Simulation summary

| Compound | Symmetry | observed | Method | Result |
|---|---|---|---|---|
| LaNiSb | P6_3/mmc, no. 194 | - | PBEsol+DMFT | maximum PM-phase persistent d-shell moment 0.027 Bohr magnetons; largest instantaneous d-shell moment m_inst 0.964 Bohr magnetons; m*/m_band 1.129 |
| Cu2MnSnS4 | Aem2 | Cu2MnSnS4 (I-42m): ordered moment 4.28 μB (for Mn, at 2 K, by neutron diffraction, on a single crystal) | r2SCAN meta-GGA | density of states within about 0.4 eV of the Fermi energy 0.227 states/eV per atom; spin polarisation near the Fermi level 6.94 %; largest single-site spin moment (m_max) 4.258 Bohr magnetons |